crystal & space group & system & lab value & theory & remark & result \\
\hline
cubic TaMn$_4$Ru & No. 216 & - & - & PET-OMat-S (machine-learned potential) & - & ΔH$_f$ -0.2 eV atom⁻¹ \\
tetragonal RuAl$_2$ & No. 123 & - & - & PBEsol & - & ΔH$_f$ -0.5 eV atom⁻¹ \\
tetragonal Cu$_2$InGaS$_4$ & No. 121 & - & - & PET-OMat-S (machine-learned potential) & - & volume 20 A^3/atom \\
Pb2Sn2HgS5 & Cm & - & - & HSE06 & without LO-TO splitting & highest-frequency Γ mode without LO–TO splitting 345 1/cm \\
GePbCSn & Cc & at 5 GPa & - & PBEsol & - & volume 21 A^3/atom \\
LaY3Sb2Se2 & Pm & - & - & r²SCAN & - & mass density 5.957 g/cm3; average nearest-neighbor distance ⟨d$_{NN}$⟩ 2.989 angstrom; cell parameter a 7.418 angstrom; unit cell dimension b 4.309 angstrom; unit cell dimension c 7.470 angstrom; β angle of the conventional unit cell 109.6 ° \\
Mo2IrSi3 & P4/mmm & - & - & MS2 & doubtful: it includes the strain energy of another functional's geometry & ΔH$_f$ -0.1 eV atom⁻¹ \\
tetragonal SrMgZnGa$_2$ & No. 119 & - & - & HSE06 & - & volume 22 A^3/atom \\
monoclinic Cu$_5$In & No. 12 & - & - & PBEsol & without LO-TO splitting & highest-frequency Γ mode without LO–TO splitting 237 1/cm \\
rhombohedral Cd$_2$Zn$_3$S$_2$Te$_3$ & No. 160 & +2.4% (0001) biaxial strain, out-of-plane dimension fixed & - & PBEsol & without LO-TO splitting & highest-frequency Γ mode without LO–TO splitting 299 1/cm \\
wurtzite aluminium arsenide & - & +1.2% axial strain in the [0001] direction & - & r²SCAN & - & energy relative to the unstrained structure 1.505 meV atom⁻¹; axial stress under uniaxial loading (tensile positive) 1.770 GPa \\
CdZn4Se2Te3 & R3m & +2% uniaxial strain along [1-100], other dimensions held & - & Stillinger-Weber (force field) & - & energy relative to the unstrained structure 3.126 meV atom⁻¹; axial stress under uniaxial loading (tensile positive) 1.826 GPa \\
tetragonal ZrNb$_2$Al & No. 123 & - & - & r2SCAN+SOC & - & volume 19 A^3/atom \\
Zr6C2O & P-31m & - & - & PBEsol & - & density of states within about 0.2 eV of the Fermi energy 0.948 states/eV per atom \\
tetragonal Al$_3$NP$_2$ & No. 115 & -1.5% axial strain in the [001] direction & - & LAK & - & computed minimum direct band gap 1.164 eV \\
trigonal Ta$_2$TiSi$_3$C$_6$ & No. 156 & - & - & MACE-MPA-0 (machine-learned potential) & - & ΔH$_f$ -0.1 eV atom⁻¹ \\
monoclinic InSiTe$_3$ & No. 12 & - & - & rVV10 & doubtful & electron effective mass m* 0.07 mₑ \\
tetragonal BaCu$_2$As$_2$ & No. 123 & - & - & r²SCAN & - & volume 21 A^3/atom \\
rhombohedral Nb$_2$AlC & No. 166 & (0001) biaxial strain, ε = +3% & - & HSE06 & - & volume 15 A^3/atom \\
tetragonal Ti$_3$Cu$_4$ & No. 139 & (001) biaxial strain, ε = +1% & unstrained Ti3Cu4 (I4/mmm): volume = 13.86 Å³/atom (diffraction) & PET-OMat-S (machine-learned potential) & - & volume 14 A^3/atom \\
orthorhombic BaCaPd$_2$Al$_4$ & No. 38 & - & - & BEEF-vdW & - & ΔH$_f$ -0.6 eV atom⁻¹ \\
V2Sn & I4/mmm & +2% biaxial strain in the (100) plane, other dimensions held & - & PET-OMat-S (machine-learned potential) & without LO-TO splitting & highest-frequency Γ mode without LO–TO splitting 270 1/cm \\
rhombohedral YInSe$_2$ & No. 160 & - & - & HSE06 & - & volume 29 A^3/atom \\
tetragonal Hf$_2$SnGeO$_8$ & No. 119 & - & - & PBEsol & - & ΔH$_f$ -2.5 eV atom⁻¹ \\
monoclinic Rb$_2$ZrCl$_2$I$_4$ & No. 12 & - & - & PBEsol & - & ΔH$_f$ -1.6 eV atom⁻¹ \\
tetragonal K$_2$AlH$_5$ & No. 123 & - & - & PET-OMAD-S (machine-learned potential) & - & ΔH$_f$ -0.3 eV atom⁻¹ \\
tetragonal HfNbCu & No. 129 & keeping the HfMoCu lattice & - & HSE06 & - & lowest q = 0 optical phonon frequency ν$_{opt}$ (minus sign if imaginary) 64.71 1/cm \\
hexagonal dilithium peroxide & No. 187 & - & LiO (P63/mmc): optical gap = 3.0 eV (powder, 295 K, UV/Vis diffuse reflectance) & DD-r2SCANH & - & computed minimum direct band gap 7.248 eV \\
monoclinic Sr$_2$CAs$_2$BrI & No. 8 & - & - & evGW@r2SCAN & - & computed VBM–CBM gap 2.8 eV \\
Sn2GeSi & P-6m2 & - & - & PBEsol & - & lowest q = 0 optical phonon frequency ν$_{opt}$ (minus sign if imaginary) 34.69 1/cm \\
TaNb2Al & P4/mmm & - & - & r²SCAN & doubtful & average v$_F$ 3.231 10⁵ m/s \\
tetragonal HfNb$_2$O$_4$ & No. 141 & - & - & HSE06 & doubtful: this method may have relaxed the cell to another structure than the given one & volume 11 A^3/atom \\